Within HSE06, Al2C2Cr3Ta [P3m1, No. 156] is found to have an average volume per atom of 11.6 Å³ per atom. Al2Cu2FeMnTi2 [P-4m2, No. 115] was studied in MACE-MPA-0 (machine-learned potential), where its average volume per atom equals 13.2 Å³ per atom. C5H7N11O6 [P-1, No. 2] (at 0.5 GPa) was studied in r2SCAN+D3(BJ), where its average volume per atom equals 9.5 Å³ per atom. Experimentally, C5H7N11O6 (P-1) at ambient pressure has a volume of 9.97 Å³/atom (150 K, diffraction). Al7As2Bi3Sb2 [R3m, No. 160] was studied in r²SCAN, where its average volume per atom equals 28.6 Å³ per atom.